| compound | symmetry | case | theory | remark | result | measured |
|---|---|---|---|---|---|---|
| defect chalcopyrite ZnGa2S4 | - | Cd on the Ga site (site 1 of 2), substituted fraction x = 1/10 | PBE | - | unit-cell edge length a 5.347 angstrom; unit cell dimension c 10.66 angstrom; mean dopant–neighbour distance over the 4 closest atoms 2.522 angstrom; per-atom volume change ΔV/V0 0.425 % | - |
| ordered AlP0.5As0.5 | P3m1 | - | PBE | - | CBM effective mass 0.33 mₑ | - |
| Li3VO4 | Pmn21 | - | PBEsol | doubtful | harmonic mean of the directional hole effective masses 2.845 mₑ | - |
| Hf5NbN6 | C2/m | - | SevenNet-0 (machine-learned potential) | - | Hill-averaged shear modulus GH 86.99 GPa; Young's modulus (Voigt–Reuss–Hill average) 238.0 GPa; Poisson's ratio (Voigt–Reuss–Hill average) 0.368; longitudinal wave velocity of the polycrystalline aggregate 5.721 km/s; aggregate shear-wave velocity VS 2.615 km/s; Debye characteristic temperature from elastic data 387.2 K | - |
| Li2ClF(110) surface | P4/mmm | 16.5-Å-thick slab | r2SCAN | - | surface energy per unit area -0.25 J/m² | - |
| WP | P-6m2 | neutral W vacancy, 36-atom cell, P-rich | r2SCAN | - | defect formation energy 0.08 eV | - |
| CsLiTeO4 | I-4 | Ta substituting for Te, 1 in 4 | PBE | doubtful | energy of substitution -4.64 eV | - |
| CuPt-ordered InAs0.5Sb0.5(11-20) surface | - | 9.1-Å-thick slab | HSE06 | - | calculated bandgap 1.22 eV | InAs0.5Sb0.5 (alloy, zinc blende, F-43m): band gap = 0.11 eV (film, 5 K, magneto-infrared transmission) |